zinc-blende GaAs (space group F-43m), (110) surface, 4.1 Å film
functional: HSE06@PBE
computed band gap: 2.12 eV
observed: bulk GaAs (zincblende, F-43m): band gap = 1.42 eV (297 K, earlier measurement quoted from literature)